DFT results

Task: estimate the r2SCAN+rVV10 result for the (11-23) surface of rhombohedral La3ScO6 (space group R-3).
Answer: specific surface energy 1.15 J m-2

Task: estimate the r2SCAN+rVV10 result for tetragonal In2Se2S (space group I41md).
Answer: D_calc 4.23 g/cm³, energy above the lowest-energy combination of other phases 86 meV per atom and cohesive energy (E_coh) 3.38 eV per atom

Task: estimate the HSE06 result for tetragonal HfTi3Sn4O12 (space group I4mm).
Answer: theoretical bandgap energy 2.49 eV

Q: What does r2SCAN give for monoclinic Li4CoTeO6 (space group C2)?
A: The average volume per atom is 9.2 Å³ per atom.

Task: estimate the r2SCAN+rVV10 result for orthorhombic Li4TiO4 (space group Cmcm).
Answer: average volume per atom 9.8 Å³ per atom

Q: What does r2SCANh give for BaMo3O10 (space group P21/c)?
A: The static relative permittivity is 21.7.

Task: estimate the r2SCAN result for the (111) surface of NaCl-type LaO.
Answer: specific surface energy 1.14 J m-2

Task: estimate the r2SCAN+rVV10 result for Mg6Se5S (space group C2/m).
Answer: bulk modulus K 70 GPa

Q: What does r2SCAN give for the (100) surface of tetragonal PbPd2O4 (space group I41/a)?
A: The specific surface energy is 1.28 J m-2.

Q: What does r2SCAN give for the (100) surface of Y6CN2 (space group C2/m)?
A: The specific surface energy is 1.01 J m-2.

Task: estimate the r2SCAN+rVV10 result for ZnC2O4N4H6 (space group Pc).
Answer: net magnetic moment μ 0.00 Bohr magnetons per atom

Task: estimate the r2SCAN result for tetragonal Al2SnTe (space group I-42d).
Answer: enthalpy of formation -0.15 eV per atom

Q: What does PBEsol give for trigonal YbMg2Bi2 (space group P-3m1) (temperature: 300) (remark: without scattering by electrons)?
A: The phonon thermal conductivity κ_ph in the best heat-conducting direction at room temperature (Boltzmann transport, PBEsol functional) is 3.79 W m⁻¹ K⁻¹, the PBEsol-BTE mean phonon thermal conductivity at room temperature neglecting phonon-isotope scattering is 3.24 W m⁻¹ K⁻¹, the κ_lat (a axis, 300 K, PBEsol BTE) is 2.93 W m⁻¹ K⁻¹, the κ_L along b at room temperature (BTE, PBEsol) is 2.93 W m⁻¹ K⁻¹ and the κ_L along the c axis at room temperature from the phonon BTE with PBEsol is 3.79 W m⁻¹ K⁻¹.
Measurements on it find a thermal conductivity of 2.8 W/(m K) (polycrystal, 95% dense, 295 K, less the electrons' part, laser flash) and a thermal conductivity of 2.6 W/(m K) (polycrystal, 299 K, less the electrons' part).

Task: estimate the r2SCAN result for the (110) surface of Mn3Co20B6 (space group Fm-3m).
Answer: specific surface energy 2.50 J m-2

Task: estimate the r2SCAN with the gap of HSE06, with independent particles result for rhombohedral BiAs3Te6 (space group R3m).
Answer: film extinction coefficient at 193 nm 1.43 and film refractive index at 193 nm 0.96

Task: estimate the Boltzmann equation in r2SCAN result for MgGa2SiN4 (space group I-42m).
Answer: wave-like tunneling fraction of the lattice thermal conductivity at room temperature from the Boltzmann transport equation with r2SCAN 0.16 %, max-to-min anisotropy ratio of the phonon thermal conductivity at room temperature from r²SCAN BTE calculations 1.10, minimum over directions of the lattice thermal conductivity κ_l at room temperature from r2SCAN Boltzmann transport 80.95 W m⁻¹ K⁻¹, average phonon broadening relative to mode frequency at room temperature from the BTE with the r2SCAN functional 0.37 %, average lattice thermal conductivity at room temperature from the Boltzmann transport equation with r2SCAN 86.28 W m⁻¹ K⁻¹ and direction-averaged κ_L (r2SCAN, 300 K, 20 nm grains) 11.36 W m⁻¹ K⁻¹

Q: What does r2SCAN give for the (221) surface of cubic Pd3CdH (space group Pm-3m)?
A: The E_vac − E_F is 4.67 eV.

Q: What does r2SCAN+rVV10 give for pyrite-type CdSe2 (space group Pa-3)?
A: The bulk modulus K is 61 GPa.

Task: estimate the HSE06 result for cubic Ti3MoN4 (space group Pm-3m).
Answer: average volume per atom 9.5 Å³ per atom

Task: estimate the r2SCAN result for tetragonal ordered ZnSe0.2S0.8 (space group I-4m2).
Answer: net magnetic moment μ 0.00 Bohr magnetons per atom

Task: estimate the r2SCAN result for orthorhombic MgSnN2.
Answer: hydrostatic charge constant (d_h) 1.1 pC/N, minimum principal piezoelectric strain coefficient for a field along the polar axis -4.3 pC/N, max. piezoelectric shear coefficient d_shear 11.2 pC/N and maximum thickness-shear electromechanical coupling coefficient k² 9.1 %

Task: estimate the r2SCAN+rVV10 result for tetragonal Ga2GeTe (space group P-4m2).
Answer: elastic shear modulus 34 GPa and Young's modulus of elasticity 85 GPa

Task: estimate the r2SCAN result for tetragonal Li2MgCdP2 (space group P-4m2).
Answer: enthalpy of formation -0.74 eV per atom

Q: What does strained cells' stresses (r2SCAN) give for tetragonal In2MoO6 (space group P42/mnm)?
A: The longitudinal modulus M passed to AMSET is 288 GPa.

Task: estimate the r2SCAN result for sulvanite Cu3NbS4 (space group P-43m).
Answer: D_calc 4.14 g/cm³, energy above the lowest-energy combination of other phases -59 meV per atom and cohesive energy (E_coh) 4.46 eV per atom

Task: estimate the r2SCAN result for orthorhombic Mg2ScO3 (space group Immm).
Answer: r2SCAN Fermi-surface spread of the superconducting gap Δ_k, including any spin-orbit correction 186 %, r2SCAN London penetration depth λ_L in the clean limit, including any SOC correction 65 nm, ξ_0 (clean limit, r2SCAN + any SOC correction) 1162 nm, product λ⟨ω²⟩ of EPC constant and mean square phonon frequency in r2SCAN, with any SOC correction 422 meV², ω_log (r2SCAN, with any SOC correction) 25.0 meV and clean-limit depairing current density 2.06 MA/cm²

Q: What does PBEsol give for Co3Ni8 (space group C2/m)?
A: The bulk modulus K is 234 GPa.

Task: estimate the AMSET without the carriers' screening of phonons (r2SCAN's bands fitted to HSE06's, with spin-orbit coupling) result for zinc-blende BeTe (temperature: 600, bands: hse06, carriers: electrons, doping: 19).
Answer: Seebeck coefficient calculated with AMSET at 600 K and an electron concentration of 10¹⁹ cm⁻³ -381 uV/K, n-type PF_max at 600 K calculated with AMSET 30.6 μW/(cm K²), (S²σ)_max along the best-performing axis (n-type, T = 600 K, AMSET) 30.6 μW/(cm K²), n-type power factor anisotropy at 600 K (AMSET, best-axis peak over worst-axis value at the same doping) 1.0 and maximum figure of merit zT under electron doping at 600 K using an assumed lattice thermal conductivity 1.05

Task: estimate the PBEsol result for BaTeS3 (space group Pnma) (temperature: 300).
Answer: phonon thermal conductivity κ_ph in the best heat-conducting direction at room temperature (Boltzmann transport, PBEsol functional) 0.76 W m⁻¹ K⁻¹, PBEsol-BTE mean phonon thermal conductivity at room temperature neglecting phonon-isotope scattering 0.63 W m⁻¹ K⁻¹, relative contribution of four-phonon processes to the scattering of heat-carrying modes at room temperature, from the Boltzmann transport equation with the PBEsol functional 20.1 %, Λ_50 (PBEsol phonon BTE, 300 K) 3.4 nm, κ_lat (a axis, 300 K, PBEsol BTE) 0.76 W m⁻¹ K⁻¹ and κ_L along b at room temperature (BTE, PBEsol) 0.56 W m⁻¹ K⁻¹

Task: estimate the r2SCAN+rVV10 result for LaOBr (space group P4/nmm) (temperature: 300).
Answer: c-axis phonon thermal conductivity κ_ph at room temperature (Boltzmann transport equation, r²SCAN meta-GGA) 2.23 W m⁻¹ K⁻¹

Q: What does r2SCAN+rVV10 give for orthorhombic RbCu2TaTe4 (space group Ama2) (remark: without LO-TO splitting)?
A: The top zone-centre optical mode is 231 cm⁻¹.

Q: What does r2SCAN give for triclinic Li2ZnNb4O12 (space group P1)?
A: The theoretical minimum vertical gap between the valence and conduction bands is 3.67 eV.